Computed values

Q: What does DFT (r2SCAN) give for Pb2Sc3N2 in R-3m, #166?
A: The largest local moment is 0.06 μ_B, the volume magnetization μ_0M is 0.05 T and the magnitude of the spin polarisation P at the Fermi energy is 21 %.

Q: What does r²SCAN+U give for V9Ni4O27 in P1, #1 (remark: the magnetic order is undecided)?
A: The largest local moment is 1.67 μ_B, the volume magnetization μ_0M is 0.19 T and the E(lowest non-FM order) − E(FM) is 0.0 meV per magnetic atom.

Q: What does DFT (r2SCAN) give for GaNi2Fe9 in P-3m1, #164?
A: The largest local moment is 2.87 μ_B, the volume magnetization μ_0M is 2.13 T, the magnitude of the spin polarisation P at the Fermi energy is 71 % and the E(lowest non-FM order) − E(FM) is 124 meV per magnetic atom.

Task: estimate the r²SCAN+rVV10 result for Hg7EuP16 in P-6m2, #187 (remark: the magnetic order is undecided).
Answer: largest local moment 6.93 μ_B, volume magnetization μ_0M 0.17 T, magnitude of the spin polarisation P at the Fermi energy 5 % and E(lowest non-FM order) − E(FM) -1 meV per magnetic atom

Task: estimate the DFT (r2SCAN) result for YHg2 in P6/mmm.
Answer: largest local moment 0.14 μ_B, volume magnetization μ_0M 0.04 T, magnitude of the spin polarisation P at the Fermi energy 31 % and E(lowest non-FM order) − E(FM) 11 meV per magnetic atom

Q: What does DFT (r2SCAN) give for Au20Co18Ge3 in I4/mmm, #139 (remark: the magnetic order is undecided)?
A: The largest local moment is 2.09 μ_B, the volume magnetization μ_0M is 0.65 T, the magnitude of the spin polarisation P at the Fermi energy is 44 % and the E(lowest non-FM order) − E(FM) is 0.0 meV per magnetic atom.

Q: What does DFT (r2SCAN) give for Heusler Ir2MnAl in Fm-3m?
A: The largest local moment is 3.77 μ_B, the volume magnetization μ_0M is 0.00 T, the magnitude of the spin polarisation P at the Fermi energy is 0.00 % and the E(lowest non-FM order) − E(FM) is -31 meV per magnetic atom.

Task: estimate the DFT (r2SCAN) result for Be4Zr3Si2 in P-3m1, #164 (remark: the magnetic order is undecided).
Answer: largest local moment 0.11 μ_B, volume magnetization μ_0M 0.00 T, magnitude of the spin polarisation P at the Fermi energy 0.00 % and E(lowest non-FM order) − E(FM) -1 meV per magnetic atom

Q: What does r²SCAN+U give for Ti2Cr2O7 in P-1, #2?
A: The largest local moment is 2.41 μ_B, the volume magnetization μ_0M is 0.00 T and the E(lowest non-FM order) − E(FM) is -14 meV per magnetic atom.

Q: What does DFT (r2SCAN) give for Zr2Co3Al in P63/mmc?
A: The largest local moment is 1.18 μ_B, the volume magnetization μ_0M is 0.14 T, the magnitude of the spin polarisation P at the Fermi energy is 9 % and the E(lowest non-FM order) − E(FM) is -13 meV per magnetic atom.

Task: estimate the DFT (r2SCAN) result for ordered K0.5Na0.5LaVO4 in P4/nmm, #129.
Answer: largest local moment 0.67 μ_B, volume magnetization μ_0M 0.00 T and E(lowest non-FM order) − E(FM) -70 meV per magnetic atom

Q: What does DFT (r2SCAN) give for Al2Fe3CO2 in P-3m1, #164 (remark: the magnetic order is undecided)?
A: The largest local moment is 2.91 μ_B, the volume magnetization μ_0M is 1.21 T, the magnitude of the spin polarisation P at the Fermi energy is 41 % and the E(lowest non-FM order) − E(FM) is 0.0 meV per magnetic atom.

Q: What does DFT (r2SCAN) give for Y10Pt5Sn in P4/nbm (remark: the magnetic order is undecided)?
A: The largest local moment is 0.05 μ_B, the volume magnetization μ_0M is 0.03 T and the magnitude of the spin polarisation P at the Fermi energy is 2 %.

Q: What does DFT (r2SCAN) give for SnOsCo2Sc12Si2 in Immm, #71 (remark: the magnetic order is undecided)?
A: The largest local moment is 0.16 μ_B, the volume magnetization μ_0M is 0.00 T, the magnitude of the spin polarisation P at the Fermi energy is 0.00 % and the E(lowest non-FM order) − E(FM) is -1 meV per magnetic atom.

Q: What does r²SCAN+U give for TiCu3O4 in P-1, #2?
A: The largest local moment is 0.62 μ_B, the volume magnetization μ_0M is 0.00 T and the E(lowest non-FM order) − E(FM) is -2 meV per magnetic atom.

Q: What does r²SCAN+U give for ilmenite TiCoO3?
A: The largest local moment is 2.59 μ_B, the volume magnetization μ_0M is 0.00 T and the E(lowest non-FM order) − E(FM) is -3 meV per magnetic atom.
In experiments on it, the ordered moment is 3.08 μB (for Co, at 1.5 K, by neutron diffraction, on a powder).

Task: estimate the DFT (r2SCAN) result for Cs2MnReN4 in Cmc21.
Answer: largest local moment 2.93 μ_B, volume magnetization μ_0M 0.00 T and E(lowest non-FM order) − E(FM) -24 meV per magnetic atom

Q: What does r²SCAN+rVV10 give for cubic pyrochlore Re2Cd2O7 (remark: the magnetic order is undecided)?
A: The largest local moment is 0.90 μ_B, the volume magnetization μ_0M is 0.00 T, the magnitude of the spin polarisation P at the Fermi energy is 0.00 % and the E(lowest non-FM order) − E(FM) is -4 meV per magnetic atom.

Task: estimate the r²SCAN+rVV10 result for Be3Ti in R-3m, #166.
Answer: largest local moment 0.76 μ_B, volume magnetization μ_0M 0.26 T, magnitude of the spin polarisation P at the Fermi energy 18 % and E(lowest non-FM order) − E(FM) 13 meV per magnetic atom

Q: What does r²SCANh give for Sn5Zn5MnSiSb3As9 in P1, #1?
A: The largest local moment is 4.28 μ_B and the volume magnetization μ_0M is 0.00 T.

Q: What does DFT (r2SCAN) give for CsK3 in P63/mmc (remark: the magnetic order is undecided)?
A: The largest local moment is 0.08 μ_B, the volume magnetization μ_0M is 0.02 T and the magnitude of the spin polarisation P at the Fermi energy is 27 %.

Task: estimate the DFT (r2SCAN) result for CrMn4Si2 in P4/nmm.
Answer: largest local moment 3.23 μ_B, volume magnetization μ_0M 0.00 T, magnitude of the spin polarisation P at the Fermi energy 0.00 % and E(lowest non-FM order) − E(FM) -181 meV per magnetic atom

Task: estimate the r²SCAN+U result for Fe2HgO4 in Fd-3m, #227.
Answer: largest local moment 4.01 μ_B, volume magnetization μ_0M 0.00 T and E(lowest non-FM order) − E(FM) -29 meV per magnetic atom

Task: estimate the DFT (r2SCAN) result for Ba2La2Bi3 in R-3m (remark: the magnetic order is undecided).
Answer: largest local moment 0.05 μ_B and volume magnetization μ_0M 0.04 T